DFT results

## trigonal Ta2W2S3Te3Se2 in P3m1, substitutional Bi impurity at the Ta site (6-fold site), 12.5% Bi substitution
rVV10 results
remark: doubtful: the cells may differ in a second way, such as a distortion that only some of them made, so their differences needn't come from the stated change
density of electronic states g(E) within roughly 0.4 eV on either side of the Fermi level: 0.440 states/eV per atom

## zinc-blende cadmium(II) selenide(110) surface, thickness t = 4.4 Å
MS2 results
E_vac − E_CBM: 3.73 eV
measured: CdSe (wurtzite, P63mc): electron affinity 4.95 eV (300 K)

## hexagonal IrMn3(10-10) surface in P63/mmc, thickness t = 8.8 Å
DFT-PBEsol results
remark: doubtful
⟨d_NN⟩: 2.374 Å
vertical distance between the film's topmost and bottommost nuclei: 7.241 Å
shortest interatomic distance: 2.313 Å

## rhombohedral AlGa3As4(11-20) surface in R3m, thickness t = 8.0 Å
DFT-r2SCAN results
E_vac − E_CBM: 4.03 eV

## cubic OsMg2H6(111) surface in Fm-3m, thickness t = 11.5 Å
HSE06@PBE results
E_vac − E_CBM: 1.40 eV

## LiCaN in Pnma, (010) surface, 7.3 Å film
PBEsol+D3 results
E_vac − E_CBM: 2.34 eV

## Zn2NiPt, (110) film, ~9 Å thick ({101} of the parent tetragonal lattice)
DFT-PBEsol results
work function Φ: 4.98 eV

## rhombohedral ScSbSe2Te in R3m
PBE+D3(BJ) results
B_0: 43 GPa

## WMoS4 in Pmma, sheet, 3 layers
DFT-HSE06 results
computed direct band gap: 2.138 eV
measured: bulk WMoS4 (alloy, P63/mmc): smallest direct gap 1.85 eV (photoluminescence)

## Ti2GeSi3 in C2, (100) surface, 6.3 Å film
RPBE results
remark: doubtful: it includes the strain energy of another functional's geometry
E_surf: 1.63 J m-2

## trigonal HgCdSSe in P3m1
HSE06+D3(BJ) results
computed direct band gap: 0.717 eV

## orthorhombic SnGeSe2 in Pmc21, sheet, 5L
rSCAN results
remark: doubtful: the smearing may have much effect on the result
E_vac − E_CBM: 5.06 eV

## Pb4CdSTe4 in Cm, neutral Cd-on-Pb antisite (site 1 of 4), 30-atom cell, from the pure elements
DFT-PBEsol results
E_f: 0.32 eV

## monoclinic ZnSiO3 (zinc metasilicate) in C2/m
DFT-PBEsol results
electron effective mass: 0.40 m_0

## trigonal AlGaPSb in P3m1
PBE+D3(BJ) results
V/N: 24.3 Å^3/atom

## trigonal Ge3SSeTe in P3m1
DFT-r2SCAN results
remark: doubtful: it includes the strain energy of another functional's geometry
formation energy per atom: -0.07 eV atom⁻¹

## monoclinic Al6MoTi in C2/m
rev-vdW-DF2 results
computed bandgap: 0.00 eV

## ilmenite CdSnO3 in R-3, neutral Sn vacancy, 40-atom cell
DFT (LDA) results
avg. 1NN radial relaxation around the defect (+ outward, − inward): 0.186 Å
maximum displacement of a host atom from its unrelaxed position: 0.315 Å

## rhombohedral Zr3CN in R-3, substitutional Hf impurity at the Zr site, 1-in-18 replacement
DFT-PBEsol results
substitution energy: 0.01 eV

## rhombohedral NiCoVSi3 in R3m, neutral vacancy on the vanadium sublattice (4-fold site), 36-atom simulation cell, with respect to the elemental phases
DFT-r2SCAN results
E_f: 1.84 eV

## HfSi (hafnium monosilicide), (10-10) film, roughly 13 Å in thickness, outermost Si sites occupied by C
DFT-PBE results
density of electronic states g(E) within roughly 0.2 eV on either side of the Fermi level: 0.329 states/eV per atom

## tetragonal NbTiO4(100) surface in I-4m2, thickness t = 3.9 Å
DFT-r2SCAN results
density of electronic states g(E) within roughly 0.2 eV on either side of the Fermi level: 0.371 states/eV per atom

## tetragonal NiPtSi(100) surface in I-4m2, thickness t = 5.8 Å
DFT-r2SCAN results
remark: doubtful: it includes the strain energy of another functional's geometry
E_surf: 1.60 J m-2

## orthorhombic La4N2S3(100) surface in Pnnm, thickness t = 10.2 Å
DFT (LDA) results
remark: doubtful: the cells may differ in a second way, such as a distortion that only some of them made, so their differences needn't come from the stated change
E_vac − E_CBM: 3.58 eV